First-principles data

| crystal | symmetry | case | functional | calculated energy band gap [eV] | measured |
|---|---|---|---|---|---|
| AuGa₂Ti | P4/mmm | - | HISS | 0.0 | - |
| PbCl4 | C2/c | at 1.5 GPa | mBJ | 2.4 | - |
| S₃Sb₂ | P2₁/c | (010) in-plane biaxial strain of -0.8% | HISS+SOC | 2.5 | unstrained S3Sb2 (orthorhombic stibnite, Pnma): band gap = 1.7 eV (single crystal, optical absorption) |
| post-perovskite CaO₃Pt | - | - | HSE06 | 3.1 | - |